Computed values

| compound | space group | measured | method | result |
|---|---|---|---|---|
| Rb3NaZn2F9 | #164 | - | HSE06 | largest sphere-integrated Zn moment magnitude 0.14 μ_B; largest sphere-integrated F moment magnitude 0.11 μ_B |
| Rb2UCl5 | #62 | - | HSE06 | largest sphere-integrated U moment magnitude 2.73 μ_B |
| CoF2 | #62 | CoF2 (P42/mnm): ordered moment = 2.57 μB (for Co, at a low temperature) | HSE06 | largest sphere-integrated Co moment magnitude 2.65 μ_B |
| Li4CoH6 | #128 | - | HSE06 | largest sphere-integrated Co moment magnitude 0.76 μ_B |
| MgRh2IrO6 | #146 | - | HSE06 | largest sphere-integrated Ir moment magnitude 0.50 μ_B |
| Mg30AlTiO32 | #123 | - | HSE06 | largest sphere-integrated Ti moment magnitude 1.75 μ_B |
| RbCaCoCl5 | C2/c | - | HSE06 | largest sphere-integrated Co moment magnitude 2.62 μ_B |
| Cs2AgVBr6 | Fm-3m | - | HSE06 | largest sphere-integrated V moment magnitude 1.86 μ_B |
| W(PO4)F | C2/c | - | HSE06 | largest sphere-integrated W moment magnitude 0.94 μ_B |
| Ba2MnReO6 | #225 | - | HSE06 | largest sphere-integrated Mn moment magnitude 4.23 μ_B; largest sphere-integrated Re moment magnitude 0.40 μ_B |
| Ag(O2)F | #20 | - | HSE06 | largest sphere-integrated O moment magnitude 0.52 μ_B |
| Ag5(BF4)2F4 | #2 | - | HSE06 | largest sphere-integrated Ag moment magnitude 0.57 μ_B |